First-principles data

- 3R-WS2 (space group R3m): rVV10 (remark: without LO-TO splitting) highest-frequency Γ mode without LO–TO splitting 412 1/cm; vs experiment: WS2 (P63/mmc): highest zone-centre phonon = 438.3 cm⁻¹ (powder, 300 K, infrared reflectance)
- BaCuInSi$_2$ (space group I-4m2, #119), constrained to the BaCuAlSi$_2$ lattice: PET-OMat-S (machine-learned potential) (remark: without LO-TO splitting) highest-frequency Γ mode without LO–TO splitting 417 1/cm
- NbOClBr2 (space group C2): r2SCAN+D3(BJ)-ATM (remark: without LO-TO splitting) highest-frequency Γ mode without LO–TO splitting 653 1/cm
- Hf$_2$SnSe$_6$ (space group P-3m1, #164), +0.5% equibiaxial strain in (0001): HSE06+D3 (remark: without LO-TO splitting) highest-frequency Γ mode without LO–TO splitting 270 1/cm
- Rh$_6$ZnGaSn$_4$ (space group P6/mmm, #191), constrained to the Co$_6$ZnGaSn$_4$ lattice: PBEsol (remark: without LO-TO splitting) highest-frequency Γ mode without LO–TO splitting 417 1/cm
- HgZn$_4$Te$_5$ (space group I-4m2, #119), +2.4% shear deformation between [100] and [001]: PBEsol (remark: without LO-TO splitting) highest-frequency Γ mode without LO–TO splitting 194 1/cm
- BaAs$_2$ (space group P2$_1$/m, #11): PBEsol (remark: without LO-TO splitting) highest-frequency Γ mode without LO–TO splitting 231 1/cm
- BaRhAg$_2$ (space group R-3m, #166): PBEsol (remark: without LO-TO splitting) highest-frequency Γ mode without LO–TO splitting 193 1/cm
- Sr$_3$Sc$_2$O$_5$Se (space group P4/mmm, #123), constrained to the Sr$_3$Sc$_2$O$_5$Te lattice: PBEsol (remark: without LO-TO splitting) highest-frequency Γ mode without LO–TO splitting 715 1/cm
- ZnCu$_2$SiS$_4$ (space group Pmn2$_1$, #31): r2SCAN (remark: without LO-TO splitting) highest-frequency Γ mode without LO–TO splitting 516 1/cm
- Li2HgSnTe4 (space group I-42m): PBEsol (remark: without LO-TO splitting) highest-frequency Γ mode without LO–TO splitting 347 1/cm
- BaLaCuSe$_3$ (space group Cmcm, #63): r2SCAN (remark: without LO-TO splitting) highest-frequency Γ mode without LO–TO splitting 186 1/cm
- Zr2TiMoN4 (space group I4/mmm): SevenNet-0 (machine-learned potential) (remark: without LO-TO splitting) highest-frequency Γ mode without LO–TO splitting 430 1/cm
- Cs2SrCdCl6 (space group Fm-3m): r2SCAN+D3(BJ) (remark: without LO-TO splitting) highest-frequency Γ mode without LO–TO splitting 291 1/cm
- Fe2GaB2 (space group Cmmm): r2SCAN (remark: without LO-TO splitting) highest-frequency Γ mode without LO–TO splitting 919 1/cm
- MoNi$_5$ (space group Cmmm, #65), under 8 GPa: PBEsol (remark: without LO-TO splitting) highest-frequency Γ mode without LO–TO splitting 294 1/cm
- AuCa (space group Cmcm): LDA (remark: without LO-TO splitting) highest-frequency Γ mode without LO–TO splitting 205 1/cm
- CaMnRhP$_2$ (space group I-4m2, #119): LDA (remark: without LO-TO splitting) highest-frequency Γ mode without LO–TO splitting 411 1/cm
- Sc$_2$TiPt$_3$ (space group Immm, #71): r2SCAN (remark: without LO-TO splitting) highest-frequency Γ mode without LO–TO splitting 270 1/cm
- In$_4$AsPSb$_2$ (space group I-4, #82), +1% strain applied along the [001] axis: PBEsol (remark: without LO-TO splitting) highest-frequency Γ mode without LO–TO splitting 298 1/cm
- AgInBr4 (space group I-4), at 3 GPa: PBEsol+D3(BJ) (remark: doubtful: it relaxed to a cell whose proportions differ from the given one's by over 8%; without LO-TO splitting) highest-frequency Γ mode without LO–TO splitting 237 1/cm
- HgAt$_2$ (space group P4$_2$/nmc, #137): r2SCAN+D3(BJ) (remark: without LO-TO splitting) highest-frequency Γ mode without LO–TO splitting 118 1/cm
- Ti$_6$PtSn (space group Pm-3, #200): PET-MAD-S 1.6 (machine-learned potential) (remark: without LO-TO splitting) highest-frequency Γ mode without LO–TO splitting 283 1/cm
- MgHg$_2$Te$_3$ (space group I-4m2, #119): PET-MAD-S 1.6 (machine-learned potential) (remark: without LO-TO splitting) highest-frequency Γ mode without LO–TO splitting 255 1/cm
- Sc$_9$Hf$_2$Zr (space group Immm, #71), -1.5% strain applied along the [010] axis: r2SCAN (remark: without LO-TO splitting) highest-frequency Γ mode without LO–TO splitting 211 1/cm
- Sc2SbAsO6 (space group R3m), +1.6% biaxial strain in the (10-10) plane, other dimensions held: HSE06 (remark: without LO-TO splitting) highest-frequency Γ mode without LO–TO splitting 753 1/cm
- Ca2ICl3 (space group Cm): r2SCAN+rVV10 (remark: without LO-TO splitting) highest-frequency Γ mode without LO–TO splitting 278 1/cm
- KTiF$_5$ (space group Immm, #71): r2SCAN+D3(BJ)-ATM (remark: without LO-TO splitting) highest-frequency Γ mode without LO–TO splitting 651 1/cm
- InGa$_2$PBi$_2$ (space group P3m1, #156): PET-MAD-S 1.6 (machine-learned potential) (remark: without LO-TO splitting) highest-frequency Γ mode without LO–TO splitting 325 1/cm
- alpha-Ti (space group P63/mmc): HISS (remark: without LO-TO splitting) highest-frequency Γ mode without LO–TO splitting 192 1/cm
- CaCdSe$_2$ (space group R-3m, #166), constrained to the CaMgSe$_2$ lattice: PBEsol (remark: without LO-TO splitting) highest-frequency Γ mode without LO–TO splitting 221 1/cm
- fluorite-type PtSn$_2$, -1% equibiaxial strain in (111): HSE06 (remark: without LO-TO splitting) highest-frequency Γ mode without LO–TO splitting 150 1/cm